Simulation summary

Task: estimate the DFT-PBEsol result for hexagonal tungsten phosphide (space group P6₃/mmc, hexagonal) (started as NiAs type).
Answer: volume 14.2 Å³/atom
Experimentally, WP (Pnma) has a volume of 14.39 Å³/atom (diffraction).

Task: estimate the DFT (r2SCAN) result for CsCl-type PdIn.
Answer: volume 17.4 Å³/atom

Task: estimate the DFT (r2SCAN) result for trigonal Cd₃Mg₃S₂Se₄ (space group P3̄m1, trigonal).
Answer: volume 20.8 Å³/atom

Q: What does DFT-PBEsol give for tetragonal CaCo₂Si₂ (space group I4/mmm, tetragonal) (+1% uniaxial strain along [110])?
A: The volume is 14.6 Å³/atom.

Task: estimate the DFT (r2SCAN) result for orthorhombic Na₃Ta₂NbO₉ (space group Cmmm, orthorhombic).
Answer: volume 12.3 Å³/atom

Q: What does PET-OMAD-S (machine-learned potential) give for monoclinic La₄N₂S₃ (space group C2/c, monoclinic)?
A: The volume is 23.1 Å³/atom.

Q: What does HSE06+D3(BJ) give for monoclinic TaNb₃S₈ (space group C2/m, monoclinic)?
A: The volume is 17.8 Å³/atom.

Q: What does hybrid DFT (HSE06) give for orthorhombic Al₃Ni₂ (space group Immm, orthorhombic) (+2% biaxial strain in the (100) plane) (remark: doubtful: it relaxed to a cell whose proportions differ from the given one's by over 8%)?
A: The volume is 13.3 Å³/atom.

Task: estimate the DFT-PBEsol result for trigonal GeSi₅ (space group P3m1, trigonal) (at 1.5 GPa).
Answer: volume 20.1 Å³/atom

Q: What does r2SCAN+D3(BJ) give for CdI2-type hafnium disulfide (+1.2% uniaxial strain along [1-100])?
A: The volume is 22.4 Å³/atom.

Q: What does hybrid DFT (HSE06) give for A15 Ti₃Pd?
A: The volume is 15.9 Å³/atom.

Q: What does PET-OMat-S+D3(BJ) (machine-learned potential) give for trigonal actinium oxide (space group P3̄m1, trigonal) (at 12 GPa)?
A: The volume is 15.8 Å³/atom.
In the lab, Ac2O3 (P-3m1) at ambient pressure shows a volume of 18.16 Å³/atom (diffraction).

Task: estimate the mBEEF result for monoclinic Hf₂ZrS₆ (space group Cm, monoclinic).
Answer: volume 23.1 Å³/atom

Task: estimate the PET-MAD-S 1.6 (machine-learned potential) result for HfWCu (space group P4/nmm).
Answer: volume 16.2 Å³/atom

Task: estimate the DFT (r2SCAN) result for monoclinic AlGa₁₁ (space group Cm, monoclinic).
Answer: volume 21.8 Å³/atom

Q: What does DFT (r2SCAN) give for monoclinic LaBiInS₄Cl (space group Cm, monoclinic)?
A: The volume is 24.1 Å³/atom.

Task: estimate the SevenNet-0 (machine-learned potential) result for MgCd2ZnSO3 (space group Pm).
Answer: volume 16.4 Å³/atom

Q: What does GAM give for Sn5SSe4 (space group C2/m)?
A: The volume is 29.8 Å³/atom.

Q: What does hybrid DFT (HSE06) give for monoclinic Hf₆Al₃CN₂ (space group C2/m, monoclinic)?
A: The volume is 16.0 Å³/atom.

Task: estimate the DFT-PBEsol result for cubic MgScAu₂ (space group Fm3̄m, cubic).
Answer: volume 18.0 Å³/atom

Task: estimate the HISS result for Ca10CuAg (space group I4/mmm) (-2.4% biaxial strain in the (110) plane).
Answer: volume 36.7 Å³/atom

Q: What does PET-OMat-S (machine-learned potential) give for orthorhombic TaVPt₆ (space group Cmmm, orthorhombic) (+1.6% biaxial strain in the (001) plane)?
A: The volume is 15.8 Å³/atom.

Task: estimate the hybrid DFT (HSE06) result for hexagonal Ta₄VN₅ (space group P6̄m2, hexagonal).
Answer: volume 10.2 Å³/atom

Q: What does PET-OMat-S (machine-learned potential) give for trigonal HfZrTiN₃ (space group P3m1, trigonal)?
A: The volume is 11.2 Å³/atom.

Task: estimate the MACE-MPA-0 (machine-learned potential) result for orthorhombic MgZnSn₂O₆ (space group Imm2, orthorhombic).
Answer: volume 17.4 Å³/atom

Q: What does r2SCAN+rVV10 give for SrCu2O2 (space group I41/amd)?
A: The volume is 14.3 Å³/atom.

Q: What does r2SCAN+SOC give for Y2In (space group P63/mmc) (-1.2% uniaxial strain along [1-100])?
A: The volume is 28.3 Å³/atom.
Experiment gives unstrained Y2In (P63/mmc) a volume of 28.26 Å³/atom (diffraction).

Task: estimate the DFT (LDA) result for NbRhNi4 (space group F-43m).
Answer: volume 11.5 Å³/atom

Task: estimate the DFT-PBEsol result for Lu2ZrO5 (space group C2/c).
Answer: volume 13.5 Å³/atom

Q: What does HISS give for In2AsN (space group P4/mmm)?
A: The volume is 17.5 Å³/atom.

Q: What does DFT-PBEsol give for Sr3CaSb8 (space group Cm)?
A: The volume is 29.6 Å³/atom.

Q: What does DFT-PBEsol give for eta-AuSn₄ (space group Ccce, orthorhombic) (-1.6% biaxial strain in the (010) plane)?
A: The volume is 24.6 Å³/atom.
In the lab, unstrained AuSn4 (Aea2) shows a volume of 24.84 Å³/atom (diffraction).